Computed values

PBEsol gives HfIrAu (space group Cmcm) a mean atomic volume of 17.3 Å3/atom.

rev-vdW-DF2 gives POCl3 (space group Pmn2_1) (under 4.5 GPa pressure) a mean atomic volume of 21.0 Å3/atom.

PET-OMat-S (machine-learned potential) gives Ti4TaCrC4 (space group P3m1) a mean atomic volume of 12.1 Å3/atom.

MACE-MPA-0 (machine-learned potential) gives Mn6AlGe (space group P-6m2) (remark: not the ground state) a mean atomic volume of 12.0 Å3/atom.

HSE06 predicts that BiNi2GaO6 (space group R3) has a mean atomic volume of 10.6 Å3/atom.

PBEsol predicts that Hf4Nb4Mo (space group I4/mmm) (-2.4% uniaxial strain along [100]) has a mean atomic volume of 18.7 Å3/atom.

rVV10 predicts that Mo2S3Se (space group R3m) has a mean atomic volume of 19.1 Å3/atom.

PBEsol predicts that Cs3Au2I (space group C2/m) (Immm ordering) has a mean atomic volume of 49.2 Å3/atom.

PBEsol predicts that Hf5Pd (space group Cmmm) (+0.5% uniaxial strain along [100]) has a mean atomic volume of 20.0 Å3/atom.

PBEsol gives MnNi6In (space group P4/mmm) a mean atomic volume of 11.6 Å3/atom.

PBEsol gives manganese mononitride (MnN) (space group I4/mmm) a mean atomic volume of 8.5 Å3/atom.

r2SCAN+rVV10 gives Y3RuSn3Ge2 (space group P-62m) a mean atomic volume of 22.1 Å3/atom.

PBEsol gives K4LiCuAsSb (space group Cm) a mean atomic volume of 30.6 Å3/atom.

PBEsol predicts that Li2SrNb2O7 (space group I4/mmm) has a mean atomic volume of 11.7 Å3/atom. In the lab, it shows a volume of 11.76 Å³/atom (diffraction).

vdW-DF3-opt2 gives ordered Ba0.25Ca0.75O3 (space group C2) a mean atomic volume of 13.3 Å3/atom.

PBEsol predicts that PbMoF6 (space group I4/m) has a mean atomic volume of 20.4 Å3/atom.

MACE-MPA-0 (machine-learned potential) predicts that zinc-blende aluminum arsenide (space group F-43m) has a mean atomic volume of 23.4 Å3/atom. Experiment gives it a volume of 22.67 Å³/atom (diffraction).

PET-OMat-S (machine-learned potential) predicts that NaSnH (space group P21/m) has a mean atomic volume of 22.2 Å3/atom.

r2SCAN gives Ga3AlN2As2 (space group Pm) (ε_biax = +1% in the (001) plane) a mean atomic volume of 16.5 Å3/atom.

HSEsol gives AlB2-type ZrB2 (space group P6/mmm) (-1% uniaxial strain along [1-100]) a mean atomic volume of 9.9 Å3/atom. Measurements on unstrained ZrB2 (P6/mmm) find a volume of 10.18 Å³/atom (diffraction).

r2SCAN gives FeCoNi6 (space group Cmcm) (ε_biax = +0.5% in the (010) plane) a mean atomic volume of 10.8 Å3/atom.

r2SCAN+rVV10+SOC predicts that ZrTaSe2Te2 (space group P-3m1) (under 0.5 GPa pressure) has a mean atomic volume of 25.9 Å3/atom.

r2SCAN+D3(BJ) predicts that C6H8N2O2 (space group P21/c) (at 3 GPa) has a mean atomic volume of 7.4 Å3/atom. When C6H8N2O2 (P21/c) at ambient pressure is measured, the volume is 9.13 Å³/atom (100 K, diffraction).

HSE06 gives Ba2PtCuAl4 (space group Amm2) a mean atomic volume of 24.2 Å3/atom.

PBEsol gives NbCo3Si2 (space group P4/mmm) a mean atomic volume of 11.4 Å3/atom.

PET-MAD-S 1.6 (machine-learned potential) gives Mg2Y3 (space group P4/mmm) (at 4.5 GPa) a mean atomic volume of 26.2 Å3/atom.

SevenNet-0 (machine-learned potential) gives LaFeSi (space group P4/nmm) (ε_biax = +3% in the (100) plane) a mean atomic volume of 20.8 Å3/atom.

SevenNet-0 (machine-learned potential) predicts that Zr3IrCo2 (space group P-3m1) has a mean atomic volume of 17.1 Å3/atom.

PBEsol gives PoSe3 (space group Im-3m) (ε_biax = +0.75% in the (001) plane) a mean atomic volume of 25.4 Å3/atom.

PBEsol gives potassium trisulfide (K2S3) (space group Cmc2_1) (ε_[100] = +0.8%, uniaxial) a mean atomic volume of 26.2 Å3/atom. Experiment gives unstrained K2S3 (Cmc21) a volume of 27.08 Å³/atom (diffraction).

PBEsol predicts that Cd3Cu3TeS3Se2 (space group Cm) has a mean atomic volume of 22.6 Å3/atom.

PBEsol predicts that In5GaP3Sb3 (space group P3m1) (+1.2% uniaxial strain along [0001]) has a mean atomic volume of 29.0 Å3/atom.